DFT results

InGaNAs (R3m)
functional: PET-OMat-S (machine-learned potential)
remark: without LO-TO splitting
highest phonon wavenumber at q = 0 (without LO–TO splitting): 493 cm^-1

fcc Rh
functional: DFT (PBEsol)
N(E) within ~0.2 eV of EF: 1.286 states/eV per atom
mean Fermi velocity ⟨vF⟩: 6.145 10⁵ m/s

BaSe (Fm-3m), fixed BaTe cell
functional: LDA (VWN)
calculated minimum direct band gap: 2.068 eV
observed: unstrained BaSe (NaCl structure, Fm-3m): smallest direct gap = 3.66 eV (2 K, at X)

Mn2Fe5 (R-3m)
functional: MACE-MPA-0 (machine-learned potential)
formation energy from the elements: 0.06 eV atom⁻¹

GeZr2O6 (C2)
functional: DFT (PBE)
formation energy from the elements: -2.69 eV atom⁻¹

Mg2Zn3S4Se (R3m), +1.5% isotropic strain within the (0001) plane
functional: DFT (PBEsol)
harmonic average of the effective mass of holes over crystal directions: 0.407 m_0
strain-induced change in total energy: 3.350 meV atom⁻¹
mean in-plane stress (negative in compression): 1.737 GPa

Sn4Se5S3 (Cm), +2% biaxial strain in the (010) plane
functional: HSE06@PBE
calculated band gap: 0.97 eV

Sn2GeSiO8 (Cmmm), -2.4% [001] uniaxial strain
functional: rigid-ion Morse (force field)
strain-induced change in total energy: 6.826 meV atom⁻¹
uniaxial stress (+ tensile, − compressive): -8.924 GPa

AgNi (P4/mmm), +2.4% uniaxial strain along [001], other dimensions held
functional: r2SCAN meta-GGA
magnetic moment per atom: 0.21 Bohr magnetons per atom

NiTiO3 (R3c)
functional: PBE+U
largest atomic spin magnetic moment: 1.699 μB
observed: NiTiO3 (R-3): ordered moment = 2.25 μB (powder, for Ni, neutron diffraction)

BaCaTi2O6 (P4/mmm), +1.5% biaxial strain parallel to (001), zero out-of-plane strain
functional: DFT (PBEsol)
mean distance to the closest neighbouring atom: 2.117 Å
shortest bond length from Ti to its first coordination sphere: 1.892 Å
d_max from Ti to its first coordination shell: 2.016 Å

CuMnSeTe (Fmm2)
functional: DFT (PBE)
remark: not the ground state
largest atomic spin magnetic moment: 3.663 μB

ZrSiN2O (P21)
functional: r2SCAN meta-GGA
V/N: 15.7 Å³ per atom

GeS, two-dimensional (2D) nanosheet, uniaxial strain of +2.4% in the sheet plane, transverse to the shortest primitive vector, no Poisson relaxation
functional: PET-OMAD-S (machine-learned potential)
strain-induced change in total energy: 1.683 meV atom⁻¹
σ2D (uniaxial, tensile positive): 0.529 N/m

Li2SrGeS4 (I-42m), +1.6% biaxial strain in the (001) plane, other dimensions held
functional: PBE+D3
calculated minimum direct band gap: 2.151 eV
observed: unstrained Li2SrGeS4 (tetragonal, I-42m): band gap = 3.75 eV

Mo3Co (P4/mmm)
functional: DFT (PBE)
magnetic moment per atom: 0.50 Bohr magnetons per atom

Sr3HfMoO7 (I4mm)
functional: r2SCAN meta-GGA
remark: doubtful
largest atomic spin magnetic moment: 1.391 μB

ordered Hf0.5Zr0.5O2 (Pmmn)
functional: DFT (PBEsol)
formation energy from the elements: -3.53 eV atom⁻¹

HfSi4Ge5 (I-4m2)
functional: SevenNet-0 (machine-learned potential)
remark: without LO-TO splitting
highest phonon wavenumber at q = 0 (without LO–TO splitting): 348 cm^-1

LuIn3 (Pm-3m)
functional: PW91
incompressibility: 55 GPa

ordered Zr0.5Ti0.5N (P-6m2), P-6m2 before relaxation
functional: r2SCAN meta-GGA
formation energy from the elements: -1.84 eV atom⁻¹

Cu2GaBTe4 (I-4)
functional: DFT (PBEsol)
V/N: 24.0 Å³ per atom

In8Te2Se5S, two-dimensional (2D) nanosheet
functional: PBE+rVV10L
calculated minimum direct band gap: 1.564 eV

ordered LaSi0.5Ge0.5 (Pmn21)
functional: DFT-LDA
N(E) within ~0.2 eV of EF: 0.873 states/eV per atom